Simulation summary

Calculations on CuLaCaSe3 (space group No. 63) with r2SCAN+rVV10 shifted to the HSE06 gap yield a refractive index n (λ → ∞) of 2.62, an ε_inf of 6.85, a n(589 nm) of 2.87, a Δn (long-wavelength limit) of 0.052, a double refraction for 589 nm light of 0.024 and a photon energy at which the direct absorption coefficient reaches 1 μm⁻¹ of 2.42 eV.
With r²SCAN, we obtain for Pd3IrMg4 (space group No. 123) an imaginary part of the dielectric constant due to interband transitions at 0.5 eV of 51, an imaginary part of the dielectric constant due to interband transitions at 0.75 eV of 37, an imaginary part of the dielectric constant due to interband transitions at 1 eV of 29, an imaginary part of the dielectric constant due to interband transitions at 1.25 eV of 24, an imaginary part of the dielectric constant due to interband transitions at 1.5 eV of 23 and an imaginary part of the dielectric constant due to interband transitions at 2 eV of 15.
With r²SCAN, we obtain for URb2B2O7 (space group No. 15) a Rb 4p orbital occupancy per atom of 6.0, an occupied Rb 4p band center relative to the valence band maximum of -8.60 eV, a U 6d orbital occupancy per atom of 1.7, an occupied U 6d band center relative to the valence band maximum of -3.26 eV, a U 5f orbital occupancy per atom of 2.5 and an occupied U 5f band center relative to the valence band maximum of -1.61 eV.
Calculations on HgTl3Na3Cl8 (space group No. 166) with r2SCAN+rVV10 yield a Hg–Cl nearest-neighbor distance of 2.70 Å, a Na–Cl nearest-neighbor distance of 2.79 Å and a Tl–Cl nearest-neighbor distance of 3.17 Å.
With r²SCAN, we obtain for PtPdZrSc (space group No. 216) a spectral reflectance R(λ) at 450 nm of 21 %, a spectral reflectance R(λ) at 550 nm of 48 %, a spectral reflectance R(λ) at 633 nm of 64 % and a spectral reflectance R(λ) at 650 nm of 64 %.
With r²SCAN, we obtain for Ga3PdRhSc3Ge (space group No. 174) a Sc 3d orbital occupancy per atom of 1.8, a normalized first moment of the occupied Sc 3d projected density of states about EF of -2.12 eV, a Rh 4d orbital occupancy per atom of 8.4, a normalized first moment of the occupied Rh 4d projected density of states about EF of -2.69 eV, a Pd 4d orbital occupancy per atom of 9.2 and a normalized first moment of the occupied Pd 4d projected density of states about EF of -3.86 eV.
With r2SCAN+rVV10, we obtain for Ce3ScO4Br4 (space group Amm2) an average electron effective mass of 8.10 m_e.
With r²SCAN, we obtain for Ga2La4O (space group No. 139) a La–O nearest-neighbor distance of 2.43 Å and a La–Ga nearest-neighbor distance of 3.06 Å.
Calculations on HgAg2Rb3F9 (space group No. 164) with r²SCAN yield a mean Rb Bader volume of 25.7 Å^3, a mean Ag Bader volume of 14.4 Å^3, a mean Hg Bader volume of 17.0 Å^3 and a mean F Bader volume of 15.1 Å^3.
With r²SCAN, we obtain for CaLaNiIr (space group Amm2) a Ni–Ir nearest-neighbor distance of 2.43 Å, a La–Ni nearest-neighbor distance of 2.99 Å and a Ca–Ir nearest-neighbor distance of 3.01 Å.
With r2SCAN+rVV10, we obtain for C20H18CdN8O10 (space group No. 2) a Cd 4d orbital occupancy per atom of 10, an occupied Cd 4d band center relative to the valence band maximum of -6.68 eV, a C 2p orbital occupancy per atom of 2.4, an occupied C 2p band center relative to the valence band maximum of -5.58 eV, an O 2p orbital occupancy per atom of 4.8 and an occupied O 2p band center relative to the valence band maximum of -4.23 eV.
With r²SCAN, we obtain for KSc3Cr2O14H6 (space group No. 166) an electron density-of-states effective mass of 20 m_e, an effective DOS Nc (T = 300 K) of 2.2e+21 cm^-3, an energy separation to the next conduction band of 0.00 eV, a hole effective mass of 2.6 m_e, a density of states effective mass of holes of 6.9 m_e and an effective density of states in the valence band at 300 K of 4.6e+20 cm^-3.
With r2SCAN+rVV10, we obtain for Ta2TiS6 (space group No. 12) a spectral reflectance R(λ) at 450 nm of 23 %, a spectral reflectance R(λ) at 550 nm of 41 %, a spectral reflectance R(λ) at 633 nm of 42 % and a spectral reflectance R(λ) at 650 nm of 41 %.
With r²SCAN, we obtain for Ti6NS2 (space group C2/m) an unscreened plasma frequency of 2.55 eV, a Fermi-surface rms average of vF of 2.27 ×10⁵ m/s, a ρ0 × λ of 18.7 ×10⁻¹⁶ Ω m², a ħω_p,min of 2.19 eV, a highest plasma frequency ωp in any direction of 2.75 eV and an electrical resistivity times electron mean free path (ρ·λ) for transport along the best axis of 16.4 ×10⁻¹⁶ Ω m².
When K2TeBr6 (Fm-3m) is measured, the volume is 34.47 Å³/atom (diffraction). Calculations on cubic K2TeBr6 with r2SCAN+rVV10 yield a V/N of 33.3 Å3/atom.
Calculations on PdLa2Ge3 (space group No. 69) with r²SCAN yield a lightness (L*) of 74, an a* of -1, a b* of 2 and a CIELAB chroma C* of 2.